First-principles data

PET-OMat-S (machine-learned potential) gives neutral Va_{Zr} in Zr4Ru (I4/m) (25-site supercell, μ_Ru at the Ru-rich limit) a defect formation enthalpy ΔH_f of 2.0 eV.

r2SCAN-L gives I_{S} (next to 4 Hg) in Hg3ZnS2Se2 (Pmm2) (1 in every 8 substituted) (remark: doubtful: it includes the strain energy of another functional's geometry) a ΔE_sub of 0.1 eV.

GGA-PBEsol predicts that SrCaSi (P-62m) has an average volume per atom of 29 Å3/atom. When SrCaSi (Pnma) is measured, the volume is 30.63 Å³/atom (diffraction).

GGA-PBEsol predicts that Pb_{Ga} (site 1 of 2) in MgScGa6 (P4/mmm) (1 in every 24 substituted) has a density of states within about 0.4 eV of the Fermi energy of 0.414 states/eV per atom.

HSE03 predicts that a (3 1 1)-oriented L12 FePd3 surface (Pm-3m) (film thickness 5.8 Å) (remark: doubtful: the cells may be in different spin or electronic states, so their differences needn't come from the stated change) has a magnetic moment per atom of 1.1 μ_B/atom.

GGA-PBEsol gives In_{Sn} in SrCaPd4Sn2 (P-6m2) (1 in every 8 substituted) a density of states within about 0.4 eV of the Fermi energy of 0.481 states/eV per atom.

r2SCAN+SOC gives the (100) surface of ZrRuAl (Cmcm) (8.2 Å film) a calculated band gap E_g of 0.0 eV.

HISS gives a (1 0 0)-oriented CuAsSe2 surface (Pna21) (film thickness 7.6 Å) a calculated smallest direct gap of 1.324 eV.

rVV10 predicts that a neutral Br-on-S antisite in LuSBr (Pmmn) (24-atom cell, from the pure elements) has a defect formation enthalpy ΔH_f of 1.6 eV.

r2SCAN+SOC gives a neutral In-on-P antisite in In4PAs2Sb (P-42m) (32-atom cell, from the pure elements) (remark: doubtful: it includes the strain energy of another functional's geometry) a defect formation enthalpy ΔH_f of 2.0 eV.

HSE gives a (10-10)-oriented ScAu5 surface (P-62m) (film thickness 13.0 Å) a calculated band gap E_g of 0.0 eV.

MACE-MPA-0 (machine-learned potential) gives a neutral Ru vacancy (site 2 of 3) in WMoRu4Ir2 (Amm2) (32-atom cell, from the pure elements) a defect formation enthalpy ΔH_f of 2.8 eV.

SevenNet-0 (machine-learned potential) predicts that a (0 0 1)-oriented Ca2RhN2 surface (I4/mmm) (film thickness 6.1 Å) has a surface energy γ of 0.5 J/m^2.

GGA-PBEsol gives W_{Nb} in Nb2Ga3Al3 (P-4m2) (1 in every 8 substituted) a calculated E_LUMO − E_HOMO of 0.000 eV.

GGA-PBEsol gives a (1 1 0)-oriented Zr3Ti2Zn surface (P4/mmm) (film thickness 4.3 Å) a density of states within about 0.2 eV of the Fermi energy of 1.050 states/eV per atom.

HSE predicts that a (1 0 0)-oriented YVO3 surface (Pnma) (film thickness 5.6 Å) has an average nearest-neighbor distance of 1.971 Å, a slab thickness between the outermost nuclei of 4.594 Å and a shortest nearest-neighbor distance of 1.868 Å.

r2SCAN+SOC predicts that neutral Va_{Ca} (site 2 of 3) in Ca3Y (P4/nmm) (32-site supercell, μ_Ca at the Ca-rich limit) (remark: doubtful: it includes the strain energy of another functional's geometry) has a defect formation enthalpy ΔH_f of 1.5 eV.

HSE gives Ba2SiTeS3 (Cc) (remark: doubtful: it includes the strain energy of another functional's geometry) an E_mix (ref. Ba2SiS4 and Ba2SiTe4, both Ama2) of -7.450 meV/atom.

HSE gives neutral Va_{Eu} in EuMn2As2 (P-3m1) (30-atom supercell, elemental reference states) (remark: doubtful: it includes the strain energy of another functional's geometry) a defect formation enthalpy ΔH_f of 3.7 eV.

DFT-LDA predicts that Ti11SbAl4C8 (Aem2) (large pair separation) has a density of states within about 0.4 eV of the Fermi energy of 0.372 states/eV per atom.

GGA-PBEsol predicts that a (11-20)-oriented MnNiSn surface (P63/mmc) (film thickness 6.5 Å) has a surface energy γ of 1.5 J/m^2.

PET-OMat-S (machine-learned potential) predicts that Sb_{Si} in Sc3MnAl3Si2 (P31m) (1 in every 6 substituted) (remark: not the ground state) has a ΔE_sub of 0.5 eV.

GGA-PBEsol gives a (11-20)-oriented InBiTe2 surface (R-3m) (film thickness 6.7 Å) a workfunction of 4.1 eV.

GGA-PBEsol predicts that Co_{Pt} in PtAgCu2 (R-3m) (12.5% Co substitution) (remark: doubtful) has a net spin magnetization integrated over the cell of 1.775 Bohr magnetons.

optB88-vdW gives Y_{In} in perovskite lanthanum indate (1 in every 8 substituted) (remark: doubtful: it includes the strain energy of another functional's geometry) a ΔE_sub of -5.3 eV.

HSE gives a (0 0 1)-oriented TiCo surface (Cmcm) (film thickness 7.9 Å) a calculated band gap E_g of 0.0 eV. In the lab, bulk TiCo (Pm-3m) shows a band gap of 0 eV (a metal, no gap).

BEEF-vdW gives W_{Mo} (site 2 of 4) in VMo7 (P4/mmm) (1 in every 28 substituted) (remark: doubtful: it includes the strain energy of another functional's geometry) a ΔE_sub of 0.0 eV.

r²SCAN predicts that protactinium diphosphide (P4/nmm) has a density of states within about 0.4 eV of the Fermi energy of 0.629 states/eV per atom.

GGA-PBEsol predicts that the (010) surface of Li2NiO3 (C2/m) (4.2 Å film) has an average nearest-neighbor distance of 1.831 Å, a slab thickness between the outermost nuclei of 3.038 Å and a shortest nearest-neighbor distance of 1.707 Å.

GGA-PBEsol gives VTaO4 (I41md) a density of states within about 0.4 eV of the Fermi energy of 0.355 states/eV per atom, a spin polarization around the Fermi energy of 94.01 % and a largest on-site spin moment of 1.496 Bohr magnetons.

r2SCAN+D3(BJ) predicts that an atomically thin sheet of BiInSb2Se6 (Cm) (1-layer) has a cleaving energy of 0.3 J/m^2.

PET-OMat-S (machine-learned potential) gives Pd7AuAl8 (Cm) (remark: doubtful: the cell and its end members may not have kept one structure) an E_mix (ref. AuAl and PdAl, both Pnma) of -3.670 meV/atom.